* tetragonal Pt5Ni2 [I4/mmm], +1.5% [110] uniaxial strain: DFT-r2SCAN net moment 0.5 μB per atom
* Mg6S2SeTe3 [P3m1]: SevenNet-l3i5 (machine-learned potential) volume 29 Å³ per atom
* hexagonal Sc6NiPt3Cu6 [P-6]: PET-OMAD-S (machine-learned potential) volume 16 Å³ per atom
* RuFeIr4 [Pmmm]: r2SCAN-L density of states within about 0.2 eV of the Fermi level 1.004 states/eV per atom, spin polarisation near the Fermi level -1.42 %, largest spin moment on one atom 2.526 μB
* tetragonal ZrSnSi2O8 [I-4], biaxially strained by -3% in the (001) plane: DFT-r2SCAN mean electron mass 0.52 electron masses
* trigonal Nb2Ta3Mo4 [P-3m1]: MACE-MPA-0 (machine-learned potential) bulk modulus 256 GPa
* tetragonal ordered TiFeRhGa0.5Al0.5 [P-4m2], under +2.25% shear between [100] and [001]: r2SCAN+rVV10 energy relative to the unstrained cell 2.770 meV/atom, shear stress 3.056 GPa
* rhombohedral CsReCl6 [R-3m], pressurized to 2 GPa: DFT-r2SCAN volume 28 Å³ per atom
* orthorhombic CrIr5 [Cmmm], parallel spins: DFT-r2SCAN largest spin moment on one atom 2.540 μB
* trigonal CSc2 [P-3m1]: DFT-r2SCAN volume 18 Å³ per atom
* trigonal Zr2C (dizirconium carbide) [P-3m1]: DFT (LDA) volume 16 Å³ per atom
* cubic BaPbSnBiO6 [F-43m]: WC (remark: doubtful: it includes the strain energy of another functional's geometry) energy of formation -1.6 eV per atom
* rhombohedral Rb3Ag3As2 [R-3m]: DFT-PBEsol (remark: doubtful) hole mass (harmonic mean over directions) 0.738 m_e
* hexagonal BaCaNH [P6_3mc], +1.2% [0001] uniaxial strain: DFT-r2SCAN mean electron mass 2.84 electron masses
* tetragonal ordered Cd0.8Hg0.2Se0.2Te0.8 [I4mm]: DFT-HSE06 energy of formation -0.3 eV per atom
* V2ReS6 [Cm]: r2SCAN+D3(BJ) density of states within about 0.2 eV of the Fermi level 0.406 states/eV per atom
* RbZnAuTe2 [Cmme], -1.2% biaxial strain in the (010) plane: DFT-PBEsol energy relative to the unstrained cell 0.980 meV/atom, mean in-plane stress, positive in tension -0.385 GPa
* orthorhombic Sn2C3 [Imm2]: optB88-vdW density of states within about 0.2 eV of the Fermi level 0.223 states/eV per atom
* tetragonal RhPt5Ru4 [P4/mmm]: DFT-PBEsol lowest optical phonon at the zone centre (negative if imaginary) 53.65 cm⁻¹
* hexagonal HfAuZn4 [P6/mmm], -0.8% [0001] uniaxial strain: OFR2 volume 15 Å³ per atom
* tetragonal ScPt5P [P4/mmm]: DFT-PBEsol lowest optical phonon at the zone centre (negative if imaginary) 78.50 cm⁻¹
* rhombohedral AlInS3 [R3m]: HSE06+D3 density 3.661 g/cm³, mean distance to the nearest neighbour 2.402 Å, lattice constant a 3.674 Å, lattice constant c 27.71 Å, mean distance from the S site to its first shell of neighbours 2.455 Å
* PdAuSn [F-43m]: AM05 density of states within about 0.2 eV of the Fermi level 0.468 states/eV per atom, mean Fermi velocity 9.403 10⁵ m/s
* tetragonal LuCoC2 [P4/nmm]: DFT-r2SCAN elastic constant C33 405.4 GPa, elastic constant C44 86.81 GPa, Poisson's ratio (Hill average) 0.268, longitudinal speed of sound in a polycrystal 5.992 km/s, transverse speed of sound in a polycrystal 3.375 km/s, elastic Debye temperature 507.9 K [measured: LuCoC2 (orthorhombic CeNiC2-type, Amm2): Debye temperature 444 K (calorimetric, low temperature specific heat)]